First-principles data

According to GFN1-xTB (tight binding), GeSi2N4 [Imma, #74] ((001)-plane biaxial strain: +0.8%) (remark: without LO-TO splitting) has a maximum zone-center phonon frequency (no LO-TO splitting) of 730 1/cm.
At the PET-OMat-S (machine-learned potential) level, Ba2CuCrF8 [Fmmm, #69] (remark: without LO-TO splitting) shows a maximum zone-center phonon frequency (no LO-TO splitting) of 461 1/cm.
According to DFT (PBE), CsCl-type RhAl (remark: without LO-TO splitting) has a maximum zone-center phonon frequency (no LO-TO splitting) of 288 1/cm.
According to DFT (PBE), K4ZnBiAs [R3m, #160] (remark: without LO-TO splitting) has a maximum zone-center phonon frequency (no LO-TO splitting) of 286 1/cm.
According to DFT (PBEsol), GaAl2As3 [P3m1, #156] (in the GaAl2P3 lattice) (remark: without LO-TO splitting) has a maximum zone-center phonon frequency (no LO-TO splitting) of 420 1/cm.
According to PBE+D3(BJ), wurtzite AlAs [P63mc] (+3% biaxial strain in the (0001) plane) (remark: without LO-TO splitting) has a maximum zone-center phonon frequency (no LO-TO splitting) of 351 1/cm. When unstrained AlAs (zinc blende, F-43m) is measured, the highest zone-centre phonon is 363 cm⁻¹ (Raman).
At the PET-OMAD-S+D3(BJ) (machine-learned potential) level, HfSSe [P3m1] (remark: without LO-TO splitting) shows a maximum zone-center phonon frequency (no LO-TO splitting) of 309 1/cm.
At the PET-OMat-S (machine-learned potential) level, SrZrPt4 [F-43m, #216] (remark: without LO-TO splitting) shows a maximum zone-center phonon frequency (no LO-TO splitting) of 222 1/cm.
At the DFT (PBE) level, a 2D sheet of CuBr (in the CuI lattice) (remark: without LO-TO splitting) shows a maximum zone-center phonon frequency (no LO-TO splitting) of 169 1/cm.
According to DFT (PBE), anatase HfO2 [I41/amd, #141] (remark: doubtful; without LO-TO splitting) has a maximum zone-center phonon frequency (no LO-TO splitting) of 636 1/cm. Experiment gives HfO2 (monoclinic, P21/c) a highest zone-centre phonon of 774 cm⁻¹ (highest Raman-active mode, Raman spectroscopy).
At the DFT (PBE) level, fluorite-type CoSi2 [Fm-3m] (+4.5% shear strain between [001] and [110]) (remark: without LO-TO splitting) shows a maximum zone-center phonon frequency (no LO-TO splitting) of 342 1/cm.
At the GFN1-xTB (tight binding) level, W2Zr2S5Se3 [P3m1, #156] (remark: doubtful: it relaxed to a cell whose proportions differ from the given one's by over 8%; without LO-TO splitting) shows a maximum zone-center phonon frequency (no LO-TO splitting) of 377 1/cm.
At the PET-MAD-S 1.6 (machine-learned potential) level, Ag2CdTl [Pmm2, #25] (remark: without LO-TO splitting) shows a maximum zone-center phonon frequency (no LO-TO splitting) of 135 1/cm.
At the DFT (PBEsol) level, CsVBr3 [P63/mmc, #194] ((10-10) plane strained biaxially by +4.5%, remaining dimensions unchanged) (remark: not the ground state; without LO-TO splitting) shows a maximum zone-center phonon frequency (no LO-TO splitting) of 270 1/cm.
At the PET-OMat-S (machine-learned potential) level, Ge5C3 [P3m1] (remark: without LO-TO splitting) shows a maximum zone-center phonon frequency (no LO-TO splitting) of 902 1/cm.
According to DFT (PBE), wurtzite SiC (remark: without LO-TO splitting) has a maximum zone-center phonon frequency (no LO-TO splitting) of 815 1/cm. In the lab, SiC (3C (zinc blende), F-43m) shows a highest zone-centre phonon of 797.5 cm⁻¹ (292 K, FTIR reflectance).